{"compound": "PdIn6Sn2", "space_group": "C2, No. 5", "method": "r2SCAN+rVV10", "shear modulus [GPa]": 13, "Young's modulus [GPa]": 36}
{"compound": "Hf3ZrN4", "space_group": "P-6m2", "method": "r2SCAN", "formation energy [eV per atom]": -1.94}
{"compound": "Li5Ti8O16", "space_group": "P1, No. 1", "method": "r2SCAN, from the optical spectrum", "plasma energy of the free electrons [eV]": 1.78}
{"compound": "Mg2TeO5", "space_group": "Cmcm, No. 63", "method": "HSE06", "calculated band gap [eV]": 4.17}
{"compound": "Dy6NpO12", "space_group": "R-3", "method": "HSE06", "remark": "4f levels left out", "calculated band gap [eV]": 3.80}
{"compound": "TiCo7", "space_group": "Fm-3m, No. 225", "method": "G₀W₀@PBEsol", "lifetime of electrons at 2 eV by G0W0 from PBEsol [fs]": 4.2, "inelastic mean free path of electrons at 2 eV by G0W0 from PBEsol [nm]": 1.0, "inelastic mean free path of electrons at 5 eV by G0W0 from PBEsol [nm]": 1.0, "lifetime of holes at 2 eV by G0W0 from PBEsol [fs]": 2.2, "inelastic mean free path of holes at 2 eV by G0W0 from PBEsol [nm]": 0.5, "ratio of majority to minority electrons' paths at 2 eV by G0W0 from PBEsol": 3.7}
{"compound": "Hf2ZrGe2", "space_group": "P4/mbm, No. 127", "system": "(310) facet", "method": "r2SCAN", "work function [eV]": 3.89}
{"compound": "Nd7Pt3", "space_group": "P63mc, No. 186", "method": "r2SCAN", "density [g/cm³]": 9.14, "energy above competing phases [meV/atom]": -4, "states at Fermi level [per eV per atom]": 1.09}
{"compound": "lanthanum diselenide (LaSe2)", "space_group": "P21/c, No. 14", "lab value": "LaSe2 (P21/c): band gap = 1.06 eV (film, optical transmission)", "method": "an optimally tuned hybrid with spin-orbit coupling", "calculated band gap [eV]": 0.91}
{"compound": "Ca2AsI", "space_group": "R-3m, No. 166", "method": "HSE06", "lattice thermal conductivity in its best direction at 300 K by the Boltzmann equation in HSE06 [W/(m K)]": 2.11}
{"compound": "NiPtF6", "space_group": "R-3, No. 148", "method": "r2SCAN", "free path beyond which half of the heat is carried at 300 K by the Boltzmann equation in r2SCAN [nm]": 38.6, "share of the heat-carrying phonons' scattering that is by four-phonon collisions at 300 K by the Boltzmann equation in r2SCAN [%]": 7.0}
{"compound": "CuMn2Te4", "space_group": "Fd-3m", "method": "r2SCAN", "ratio of the second-greatest to the greatest of the three principal plasma energies": 1, "share of sunlight that a flat surface absorbs [%]": 52, "transmittance of daylight through a film 10 nm thick [%]": 49, "plasmonic quality −ε1/ε2 at 532 nm": 0.00, "reflectance at 532 nm [%]": 29, "contrast of the reflectance between polarisations at 532 nm [points]": 0}
{"compound": "ScAl2B6", "space_group": "P6/mmm, No. 191", "system": "(10-12) facet", "method": "r2SCAN", "surface energy [J/m²]": 1.99}
{"compound": "ZrMn4Si2", "space_group": "P42/mnm, No. 136", "system": "(210) facet", "method": "r2SCAN", "surface energy [J/m²]": 1.97}
{"compound": "Bi3Te2Se2", "space_group": "R-3m", "method": "r2SCAN+rVV10", "volume [Å³ per atom]": 31.8}
{"compound": "Cd3MnTe4", "space_group": "I-42m, No. 121", "system": "(103) facet", "method": "r2SCAN", "surface energy [J/m²]": 0.43}
{"compound": "AlTi2O5", "space_group": "C2/m", "method": "r2SCAN", "density [g/cm³]": 3.88, "energy above competing phases [meV/atom]": 32, "cohesive energy [eV/atom]": 6.64, "states at Fermi level [per eV per atom]": 0.26}
{"compound": "Cu2MgV2O8", "space_group": "P-1, No. 2", "method": "r2SCAN+U", "formation energy [eV per atom]": -1.98}
{"compound": "rock salt yttrium monoselenide", "space_group": "Fm-3m, No. 225", "method": "r2SCAN", "formation energy [eV per atom]": -2.01}
{"compound": "RhSbSe", "space_group": "P213, No. 198", "method": "r2SCAN+rVV10", "bulk modulus [GPa]": 128}
{"compound": "Pt2InSe3", "space_group": "P-3m1, No. 164", "method": "r2SCAN", "formation energy [eV per atom]": -0.52}
{"compound": "HfW2O8", "space_group": "C2/m", "method": "r2SCAN+rVV10", "magnetic moment [μB per atom]": 0.00}
{"compound": "scheelite rubidium perrhenate", "system": "(001) facet", "method": "r2SCAN", "surface energy [J/m²]": 0.18}
{"compound": "Y2MgS3", "space_group": "P-3m1", "method": "PBEsol", "phonon-limited resistivity at 300 K [μΩ cm]": 39.1}
{"compound": "ReAlGe", "space_group": "P4/nmm, No. 129", "method": "r2SCAN", "calculated band gap [eV]": 0.36}
{"compound": "CaCu2Au4", "space_group": "I4/mmm", "method": "r2SCAN", "magnetic moment [μB per atom]": 0.00}
{"compound": "Cs2Mg2Te3", "space_group": "C2/m, No. 12", "method": "HSE06", "calculated band gap [eV]": 2.53}
{"compound": "hexagonal antiperovskite Ba3BiN", "method": "AMSET without the carriers' screening of phonons (r2SCAN's bands fitted to HSE06's, with spin-orbit coupling)", "share of polar phonons in the pure crystal's scattering of holes at 600 K [%]": 99, "ratio of the best axis's peak power factor with holes at 600 K by AMSET to the worst axis's at that doping": 1.8, "peak power factor with holes at 600 K by AMSET along the best axis [μW/(cm K²)]": 5.3, "conductivity with 10¹⁹ holes per cm³ at 600 K by AMSET [S/cm]": 42, "mobility with 10¹⁹ holes per cm³ at 600 K by AMSET [cm²/(V s)]": 26}
{"compound": "ScHfSb", "space_group": "P4/nmm, No. 129", "method": "r2SCAN+rVV10", "ratio of the second-greatest to the greatest of the three principal plasma energies": 1, "share of sunlight that a flat surface absorbs [%]": 50, "transmittance of daylight through a film 10 nm thick [%]": 34, "plasmonic quality −ε1/ε2 at 633 nm": 0.00, "reflectance at 633 nm [%]": 43, "contrast of the reflectance between polarisations at 633 nm [points]": 12}
{"compound": "Ni2Zn3Si", "space_group": "Fd-3m", "system": "(311) surface, no spin", "method": "r2SCAN", "surface energy [J/m²]": 1.60}
{"compound": "ordered ZnTe0.5S0.5", "space_group": "P-4m2, No. 115", "method": "r2SCAN+rVV10", "shear modulus [GPa]": 29, "Young's modulus [GPa]": 75}
{"compound": "Li2BaPbO4", "space_group": "I-42m, No. 121", "method": "PBE0", "volume [Å³ per atom]": 14.4}